First-principles data

Hf₃CN₂ [C2/m] by optB88-vdW -> density of states within about 0.4 eV of the Fermi level 0.244 states/eV per atom
La2ScGaO6 [P-6m2] by PBE -> density 5.458 g/cm³, mean distance to the nearest neighbour 2.088 Å, lattice constant a 3.796 Å, lattice constant c 11.91 Å, mean distance from the Ga site to its 2 nearest neighbours 1.855 Å
Pb₂ZrGeN₄ [Cm], at p = 20 GPa by PBEsol -> lattice constant a 9.186 Å, lattice constant b 5.558 Å, lattice constant c 5.268 Å, density 9.585 g/cm³, mean distance to the nearest neighbour 1.935 Å, shortest distance from Ge to its first shell of neighbours 1.790 Å
HfZr2NbN4 [Cmmm], +2.25% biaxial strain in the (001) plane by PBEsol -> volume 11.7 Å³ per atom
4H-silicon carbide [P6₃mc], biaxial ε∥ = +2.25%, (0001) plane by HSE06@PBE -> computed smallest direct gap 4.357 eV [measured: unstrained SiC (3C, F-43m): smallest direct gap = 6.0 eV (298 K)]
Au₃Cu₄ [Imm2] by PBE -> computed band gap 0.00 eV
indium vanadate (InVO₄) [Cmmm] by r2SCAN -> hole mass (harmonic mean over directions) 1.899 m_e
Na₂Ba₂H₃F₃ [P-4m2], at p = 6 GPa by PET-OMat-S (machine-learned potential) -> volume 14.0 Å³ per atom
ordered MgS₀.₅Se₀.₅ [R-3m], (11-20) in-plane biaxial strain of +2.4%, no out-of-plane cell relaxation by PBEsol -> mean distance to the nearest neighbour 2.672 Å, shortest distance from Mg to its first shell of neighbours 2.653 Å, longest distance from Mg to its first shell of neighbours 2.752 Å
Al₂TaNbN₄O₂ [P1] by HSE03 -> computed band gap 3.73 eV
Pd2PtNi5 [Cmmm] by EAM (force field) -> shear modulus (Hill average) 56.42 GPa, Young's modulus (Hill average) 153.2 GPa
Ti₂RuAl [P4/mmm] by PBEsol -> density 6.284 g/cm³, mean distance to the nearest neighbour 2.682 Å, lattice constant a 4.257 Å, lattice constant c 3.263 Å, mean distance from the Ru site to its 12 nearest neighbours 2.791 Å
ordered W₀.₅Mo₀.₅Al₅ [P312], biaxial ε∥ = +1%, (0001) plane by PBEsol -> lattice constant a 4.931 Å, lattice constant c 8.799 Å, density 4.926 g/cm³, mean distance to the nearest neighbour 2.740 Å, shortest distance from W to its first shell of neighbours 2.740 Å, longest distance from W to its first shell of neighbours 2.847 Å
Pt₂CuAl [P4/mmm] by TPSS -> computed band gap 0.00 eV
CaGa₂ [P6₃/mmc], biaxial ε∥ = +1%, (0001) plane by r2SCAN -> strain normal to the (0001) plane -0.754 %
BaSrHfSnO6 [P42/mmc] by PBEsol -> energy of formation -2.86 eV per atom
Ca3La3CdPb [R-3m] by PBE -> energy of formation -0.21 eV per atom
MoS2, sheet by PBEsol -> electron affinity 4.18 eV
Sr₂ZrTiO₆ [Amm2] by r2SCAN -> hole mass (harmonic mean over directions) 1.411 m_e
Na₂CoGeO₄ [Pmn2₁], ferromagnetic configuration by HSE06 -> computed band gap 2.79 eV
wurtzite zinc sulfide [P6₃mc], (0001) in-plane biaxial strain of -1.5%, no out-of-plane cell relaxation by GW (G0W0 from PBE) -> computed smallest direct gap 3.298 eV [measured: unstrained ZnS (2H, P63mc): band gap = 3.91 eV (2 K, gap at Gamma)]
CdNb₂Se₆ [P4₂/mnm] by PBE -> density of states within about 0.4 eV of the Fermi level 0.380 states/eV per atom
WMo3Te8 [Pm] by rev-vdW-DF2 -> density of states within about 0.4 eV of the Fermi level 0.348 states/eV per atom
RbLaS2 [R-3m], +2% biaxial strain in the (0001) plane by WC -> lowest optical phonon at the zone centre (negative if imaginary) 72.65 cm⁻¹
In₃GaSe₃S [P3m1] by PBE+rVV10L -> hole mass (harmonic mean over directions) 0.138 m_e
cubic boron phosphide, (001) in-plane biaxial strain of +2.4%, no out-of-plane cell relaxation by PBE0@PBE -> computed band gap 2.31 eV [measured: unstrained BP (F-43m): band gap = 2.1 eV]
RbYCdN2 [Ima2] by PBE (remark: doubtful: it includes the strain energy of another functional's geometry) -> energy of formation -0.41 eV per atom
ordered Cs₀.₅K₀.₅Cl [R-3m], at p = 6 GPa by PBE -> computed band gap 5.28 eV
ordered Sn₀.₁Si₀.₉ [I-4m2], +1% [001] uniaxial strain, lateral dimensions fixed by PBEsol (remark: without LO-TO splitting) -> top optical phonon 486 cm⁻¹
tungsten diselenide (WSe₂), 2D form by optB88-vdW -> computed band gap 1.52 eV
cubic perovskite lanthanum chromite by PBE (remark: not the ground state) -> computed band gap 0.39 eV [measured: LaCrO3 (orthorhombic, Pnma): optical gap = 3.4 eV (optical measurement)]
bismuth scandate (BiScO₃) [P3m1] by PBE -> volume 13.8 Å³ per atom [measured: BiScO3 (C2): volume = 13.73 Å³/atom (diffraction)]